crystal	symmetry	system	method	remark	result	experiment
tetragonal Co2 Cu1 Sn1	P4/mmm	-	r2SCAN meta-GGA	doubtful: it relaxed to a cell whose proportions differ from the given one's by over 8%	formation energy per atom 0.2 eV per atom	-
hexagonal B4 Mo1 Nb1	P6/mmm	1 + 1 superlattice	r2SCAN meta-GGA	-	calculated bandgap 0.0 eV	-
Co1 Se1	-	sheet, two layers, parallel, Se over Se	HSE06 hybrid DFT	-	average DOS within approximately ±0.2 eV of the Fermi level 0.539 states/eV per atom	-
tetragonal As1 P1 Si1 Zn1	P-4	2 + 2 superlattice	PET-OMAD-S+D3(BJ) (machine-learned potential)	-	formation energy per atom -0.2 eV per atom	-
tetragonal Ni3 Rh1	I4/mmm	-	PET-OMat-S (machine-learned potential)	-	elastic constant C44 126.8 GPa; polycrystalline Poisson's ratio ν (Hill average) 0.302; isotropic aggregate VP 5.706 km s⁻¹; transverse elastic wave velocity in the polycrystal 3.038 km s⁻¹; Debye temperature from elastic constants 444.7 K	-
Zn2Pb2PBi2Sb	P1	-	r2SCAN meta-GGA	-	average DOS within approximately ±0.4 eV of the Fermi level 0.187 states/eV per atom	-
monoclinic Al1 Ga2 Ir2 La1 Y1	Cm	2 + 2 superlattice	HSE06 hybrid DFT	-	calculated bandgap 0.0 eV	-
Zr8Co2IrPt	P422	1 + 1 superlattice	MN12-L	-	average DOS within approximately ±0.4 eV of the Fermi level 1.149 states/eV per atom	-
trigonal Ag1 Hf4 Hg1 N2	P-3m1	2 + 2 superlattice	r2SCAN+SOC	-	atomic volume 16 Å³/atom	-
inverse Heusler Fe2NiGa	-	-	DFT-LDA	-	atomic volume 11 Å³/atom	Fe2NiGa (Fm-3m): volume 12.07 Å³/atom (diffraction)
Ni2 Sn1 Te2	-	sheet, two layers, turned 180°, Te over Te	r2SCAN+rVV10	-	average DOS within approximately ±0.2 eV of the Fermi level 0.604 states/eV per atom	-
MnFeNi4GaSi	P4/mmm	1 + 1 superlattice	vdW-DF-cx	-	average DOS within approximately ±0.4 eV of the Fermi level 0.774 states/eV per atom; spin polarization near the Fermi level -38.64 %; maximum site-projected spin moment 3.154 Bohr magnetons	-